Calculated properties

Task: estimate the r²SCAN result for Zr5CuP3 (space group P63/mcm).
Answer: density 6.59 g/cm³, E_compound − E_competing phases 140 meV atom⁻¹, cohesive energy of the solid 5.77 eV/atom and N(EF) 0.48 per eV per atom

Q: What does r²SCAN give for ZnRhMn (space group P4/mmm, #123)?
A: The energy difference ΔE = E(AFM) − E(FM) with both states in the same structure is -13.0 meV per magnetic atom, the Δ(E_↑↓ − E_↑↑) per 1% increase in cell volume is 0.08 meV per magnetic atom, the excess volume ΔV/V of the FM configuration over the antiparallel configuration is 0.03 % and the FM/AFM ratio of local magnetic moment magnitudes is 1.04.

Q: What does r²SCAN give for KAgReCl6 (space group P42/mmc)?
A: The max. AM spin splitting is 0.11 eV, the average AM spin splitting is 0.018 eV and the energy gain of the most stable altermagnetic configuration over the lowest non-altermagnetic one is 1.6 meV per magnetic atom.

Q: What does r2SCAN+U give for MnCu2Cl4 (space group I-4, #82)?
A: The ΔHf is -0.95 eV/atom.

Task: estimate the r2SCANh result for BeLi2SiO4 (space group I-4, #82).
Answer: volume per atom 8.7 Å^3/atom
Experimentally, BeLi2SiO4 (Pc) has a volume of 8.88 Å³/atom (diffraction).

Task: estimate the r2SCAN+rVV10 result for LaNa3Br6 (space group P21/c, #14).
Answer: volume per atom 28.5 Å^3/atom

Q: What does r2SCANh give for SnBa2PoO6 (space group I4/m, #87)?
A: The magnetic moment is 0.00 μB per atom.

Q: What does r2SCAN+U give for MnNiOF2 (space group P-1, #2)?
A: The volume per atom is 11.7 Å^3/atom.

Q: What does GGA-PBE give for Ga2La (space group P6/mmm, #191)?
A: The density is 6.38 g/cm³, the E_compound − E_competing phases is -67 meV atom⁻¹, the cohesive energy of the solid is 3.86 eV/atom and the N(EF) is 0.53 per eV per atom.

Task: estimate the r²SCAN result for Rh3ScB (space group Pm, #6) (remark: the magnetic order is undecided).
Answer: largest local moment 0.19 μB, μ0M 0.03 T and unsigned degree of spin polarisation at EF 4 %

Q: What does r²SCAN give for HgCd2I6 (space group I-42m)?
A: The density is 3.86 g/cm³, the E_compound − E_competing phases is 21 meV atom⁻¹ and the cohesive energy of the solid is 1.71 eV/atom.

Task: estimate the r²SCAN result for HfNF (space group I4/mmm, #139).
Answer: magnetic moment 0.00 μB per atom